Simulation summary

Compound  Symmetry  observed  Method  Remark  Result
Mn$_3$FeO$_7$(OH)  No. 8  -  r2SCAN  -  shear modulus G 130 GPa; Young's modulus 322 GPa
Li$_4$BaBi$_2$  No. 166  -  HSE06  -  ΔE$_f$ -0.80 eV/atom
GeF2  P41212  -  HSE06  -  calculated E$_g$ 5.22 eV
gamma-CuI  -  band gap = 2.95 eV (sphalerite, 298 K, direct), density = 5.62 g/cm³ (cubic)  HSE06+D3  -  calculated minimum vertical gap between the valence and conduction bands 2.74 eV; density 5.96 g/cm³; E$_{compound}$ − E$_{competing}$ phases -55 meV/atom
La$_2$Rh$_3$Ir$_2$B$_4$  No. 69  -  r2SCAN  -  density 10.65 g/cm³; E$_{compound}$ − E$_{competing}$ phases -6 meV/atom; cohesive energy per atom 6.54 eV/atom; N(E$_F$) 0.34 per eV per atom
PaMg$_2$  No. 139  -  r2SCAN  the magnetic order is undecided  maximum local moment m$_{max}$ 0.85 μB; magnetic polarization J 0.18 T; absolute value of the spin polarization at E$_F$ 38 %; min(E$_{non}$-FM) − E$_{FM}$ 3.9 meV per magnetic atom
Cs$_2$Pt  No. 194  -  HSE06  -  calculated E$_g$ 2.57 eV
RbAuC$_2$  No. 123  -  HSE06  -  calculated E$_g$ 2.97 eV
BiGeTe$_3$  No. 148  -  HSE06  -  calculated E$_g$ 0.83 eV
Co$_5$Ga$_3$  No. 65  -  r2SCAN  -  density 9.03 g/cm³; E$_{compound}$ − E$_{competing}$ phases 4 meV/atom; cohesive energy per atom 4.16 eV/atom; N(E$_F$) 0.27 per eV per atom
Co$_2$GeSe$_3$  No. 4  -  r2SCAN  -  mean atomic volume 15.9 Å³/atom
RbKBr  P3m1  -  r²SCAN+rVV10  -  density 2.16 g/cm³; E$_{compound}$ − E$_{competing}$ phases 64 meV/atom; cohesive energy per atom 2.34 eV/atom; N(E$_F$) 0.29 per eV per atom
CaMg2P2  P-3m1  -  r2SCAN  -  shear modulus G 45.8 GPa; Young's modulus 110 GPa
Na$_2$Mn$_2$O$_5$  No. 2  -  r²SCAN+U  -  maximum local moment m$_{max}$ 2.64 μB; magnetic polarization J 0.00 T; min(E$_{non}$-FM) − E$_{FM}$ -5 meV per magnetic atom
Rb$_2$CrCl$_2$F$_4$  No. 139  -  r²SCAN+U  -  density 3.31 g/cm³; E$_{compound}$ − E$_{competing}$ phases 56 meV/atom
VMo$_3$H$_4$  No. 194  -  r2SCAN  -  maximum local moment m$_{max}$ 0.70 μB; magnetic polarization J 0.00 T; absolute value of the spin polarization at E$_F$ 0.0 %; min(E$_{non}$-FM) − E$_{FM}$ -2 meV per magnetic atom
CoFeTe2  P-3m1  -  r²SCAN+rVV10  -  mean atomic volume 19.8 Å³/atom
ordered Mg$_2$Ge$_{0.5}$Si$_{0.5}$  No. 123  -  r2SCAN  -  ΔE$_f$ -0.28 eV/atom
Ge2Sb2Te4Se  P3m1  Ge2Sb2Te4Se (alloy, R-3m): band gap = 0.59 eV (film, FTIR reflectance and ellipsometry)  HSE06  -  calculated E$_g$ 0.59 eV
zinc-blende CdS  -  density = 4.82 g/cm³ (cubic); CdS (phase not stated): cohesive energy = 132 kcal/mol (four-coordinate structure)  r2SCAN  -  density 4.72 g/cm³; E$_{compound}$ − E$_{competing}$ phases -414 meV/atom; cohesive energy per atom 2.82 eV/atom
TlBF$_4$  No. 216  TlBF4 (Pnma): volume = 16.17 Å³/atom (diffraction)  PBE  -  mean atomic volume 18.3 Å³/atom
KZnSb  P-6m2  KZnSb (P63/mmc): volume = 31.24 Å³/atom (diffraction)  r2SCAN  -  mean atomic volume 31.5 Å³/atom
Gd$_3$Mg  No. 139  -  r2SCAN  -  density 6.54 g/cm³; E$_{compound}$ − E$_{competing}$ phases 30 meV/atom; cohesive energy per atom 3.46 eV/atom; N(E$_F$) 0.94 per eV per atom
CuHgSeBr  No. 51  -  HSE06  -  calculated E$_g$ 1.81 eV